B2 CoFe (space group Pm-3m) by DFT (PBEsol) -> unit cell dimension a 2.810 angstrom, D_calc 8.594 g/cm3, average distance from each atom to its closest neighbor 2.433 angstrom, closest atom–atom distance 2.433 angstrom; vs expt.: a = 2.86 Å (wairauite), density = 8.23 g/cm³ (wairauite, calculated from X-ray cell)
HfO4Ti (space group I41/amd) by DFT (LDA) -> atomic volume 12 Å3/atom
tetrataenite (FeNi) by rSCAN -> N(E) within ~0.4 eV of E_F 0.571 states/eV per atom, spin polarization P close to the Fermi level -55.44 %, largest atomic spin magnetic moment 2.855 μ_B; vs expt.: FeNi (alloy, Fm-3m): ordered moment = 2.6 μB (for Fe, neutron diffuse scattering)
CaCl2 (space group R-3m), free-standing 2D crystal, 1 layer by DFT (LDA) -> electron affinity 2.6 eV
Cu2Y (space group Imma), neutral V_Y defect, 24-atom cell, Y-rich by MACE-MPA-0 (machine-learned potential) -> defect formation energy 2.8 eV
tetragonal Si2W (110) (space group I4/mmm), 11.4 Å film by DFT (LDA) -> N(E) within ~0.2 eV of E_F 0.474 states/eV per atom
CHf2N2Zr (110) (space group I4mm), 9.1 Å film by PET-OMat-S (machine-learned potential) -> specific surface energy 1.3 J/m2
CHf4N2 (space group I4/mmm), neutral V_Hf defect (5-fold site), 35-atom cell by DFT (LDA) -> N(E) within ~0.4 eV of E_F 0.397 states/eV per atom
α-NaAlO2 (space group R-3m), under +1.2% of biaxial strain in the (0001) plane (on the ordered crystal's own axes) by HSE06@PBE -> theoretical largest gap near E_F 6.250 eV, theoretical HOMO-LUMO energy gap ΔE_HL 6.250 eV
Li2CN2 (space group I4/mmm) by DFT (LDA) -> theoretical energy band gap 3.4 eV
tetragonal BCr (space group I41/amd) by DFT (r2SCAN) -> ΔE_f -0.4 eV/atom; vs expt.: BCr (Cmcm): formation enthalpy = -75.31 kJ/mol (298 K)
α-BrNTi, free-standing 2D crystal, 2 layers by PBE+D3(BJ) -> electron affinity 5.6 eV
Sc2GaN3 (space group Immm), (010) surface, 6.7 Å film by DFT (PBEsol) -> specific surface energy 1.1 J/m2
N4Ti3Zr (11-20) (space group R-3m), 6.1 Å film by PET-MAD-S 1.6 (machine-learned potential) -> specific surface energy 2.9 J/m2
As2Te3 (space group C2/m), Ge_As defect (next to 6 Te), 1 in 12 by r²SCAN+rVV10 -> substitutional energy 0.1 eV
CHf2N2Ti (space group P-3m1) by DFT (PBEsol) -> unit cell dimension a 3.154 angstrom, unit-cell edge length c 7.650 angstrom
HfO8W2Zr (space group C222) by PET-MAD-S 1.6 (machine-learned potential) -> maximum phonon frequency at Γ (simulation cell) 751.7 cm-1, ΔH_mix relative to HfWO4 (I-4m2) and ZrWO4 (I-4m2) -2.717 meV/atom
Al3AsGa3Sb5 (space group P1), neutral As_Sb defect (site 3 of 5), 24-atom cell by DFT (LDA) -> average outward breathing displacement of the defect's nearest neighbours -0.126 angstrom, largest atomic shift in the host crystal 0.150 angstrom
Ca3SSe2 (space group P-6m2), (11-20) surface, 10.2 Å film by PET-OMat-S (machine-learned potential) -> specific surface energy 0.7 J/m2
AlCu (001) (space group Pmmn), 10.3 Å film by DFT (PBE) -> electron work function 4.2 eV
FeW (space group Pm-3m) by DFT (LDA) -> N(E) within ~0.4 eV of E_F 1.107 states/eV per atom, spin polarization P close to the Fermi level 35.26 %, largest atomic spin magnetic moment 1.522 μ_B
rock-salt HfN (001), 11.4 Å film by rVV10 -> N(E) within ~0.2 eV of E_F 0.334 states/eV per atom
Al4LaTi (space group P6/mmm) by DFT (PBE) -> theoretical energy band gap 0.0 eV
c-Na3S4Sb by PET-OMAD-S+D3(BJ) (machine-learned potential) -> atomic volume 21 Å3/atom; vs expt.: Na3S4Sb (P-421c): volume = 23.39 Å³/atom (diffraction)
IrRu2 (space group C2/m) by DFT (PBE) -> ΔE_f 0.0 eV/atom
BN (space group P-6m2), free-standing 2D crystal, 3 layers by PBE0@PBE -> theoretical minimum direct energy gap 6.687 eV; vs expt.: BN (hexagonal (layered), P63/mmc): smallest direct gap = 6.42 eV (film, 300 K, photocurrent excitation spectroscopy)
TaWMo3 (space group Cm), (010) surface, 8.9 Å film by DFT (r2SCAN) -> electron work function 4.6 eV
InGaSe2 (space group P4/mmm), Si substituting for Ga, 25% Si by DFT (PBEsol) -> unit cell dimension a 3.989 angstrom, unit-cell edge length c 5.614 angstrom, average distance from the dopant site to its 6 nearest neighbors 2.738 angstrom, per-atom volume change ΔV/V_0 -0.007 %
TaC (space group F-43m), (110) surface, 10.2 Å film by DFT (PBEsol) -> N(E) within ~0.2 eV of E_F 0.422 states/eV per atom
GaInSSe (space group P63mc), free-standing 2D crystal, 2 layers by rVV10 (remark: doubtful) -> electron affinity 4.9 eV
fcc Ti, neutral Ti_i defect, 36-atom cell, from the pure elements by DFT (r2SCAN) -> defect formation energy 2.7 eV
AlAsIn2N2 (space group Pm), Zn_Al defect (site 1 of 2), 1 in 4 by DFT (r2SCAN) -> N(E) within ~0.4 eV of E_F 0.077 states/eV per atom